Computed values

BaNiF4 (Cmc21); revPBE (remark: in its own antiferromagnetic order); magnetic moment per atom 0.00 Bohr magnetons per atom
chromium(II) orthosilicate (Cr2SiO4) (Fddd); revPBE+D3 (remark: D3 may have made this false); a-axis length 5.706 Å; unit cell dimension b 9.424 Å; lattice parameter c 11.105 Å; vs measured: a = 5.7, b = 9.585, c = 11.165 Å (diffraction, on the paper's own axes)